[r2SCAN meta-GGA] CaPbV2O6 [Amm2]: largest spin moment on one atom = 0.970 μB
[DFT (PBE)] wurtzite SiC, initially wurtzite: energy relative to the P63mc structure = 3.55 meV/atom
[AM05] Co4Ni3Cu [Pmmm], at 4 GPa: density of states within about 0.2 eV of the Fermi level = 1.175 states/eV per atom, spin polarisation near the Fermi level = -71.30 %, largest spin moment on one atom = 1.590 μB
[SevenNet-l3i5 (machine-learned potential)] BiLiO2 [R-3m]: lowest optical phonon at the zone centre (negative if imaginary) = -136.0 cm⁻¹
[Stillinger-Weber (force field)] ordered Cd0.5Hg0.5S0.5Te0.5 [P3m1], +2% (0001) biaxial strain: volume = 29.8 Å³ per atom
[PET-MAD-S 1.6+D3(BJ) (machine-learned potential)] ZnGaAlO4 [R3m]: volume = 10.2 Å³ per atom
[WC] In2TeP [Ama2]: density of states within about 0.4 eV of the Fermi level = 0.314 states/eV per atom
[SCAN] SnNiCuPd [F-43m], P = 5 GPa: volume = 13.8 Å³ per atom
[PET-OMat-S (machine-learned potential)] FeRuBi2O6 [R3]: lowest optical phonon at the zone centre (negative if imaginary) = 84.90 cm⁻¹
[GFN1-xTB (tight binding)] GaN: volume = 13.0 Å³ per atom; vs observed: volume = 11.52 Å³/atom (diffraction)
[DFT (PBE)] RuBiO3 [R3c], +1.5% (0001) biaxial strain: strain normal to the (0001) plane = -1.834 %
[DFT (PBEsol)] SnZn2O4 [Pbam], +1% (001) biaxial strain: electron effective mass = 0.16 electron masses; vs observed: unstrained SnZn2O4 (Fd-3m): electron mass = 0.23 m_e
[DFT (PBEsol)] 3R-InAgO2, (10-10) in-plane biaxial strain of -3.6%, no out-of-plane cell relaxation: energy relative to the unstrained cell = 44.31 meV/atom, mean in-plane stress, positive in tension = -14.76 GPa
[PET-OMat-S (machine-learned potential)] CO2 [P3221]: lowest optical phonon at the zone centre (negative if imaginary) = 195.0 cm⁻¹
[DFT (PBE)] Si2P2O [Cmc2_1], +1% (001) biaxial strain: calculated smallest direct gap = 1.802 eV
[DFT (PBEsol)] RuCo [P3m1]: magnetic moment = 0.54 μB per atom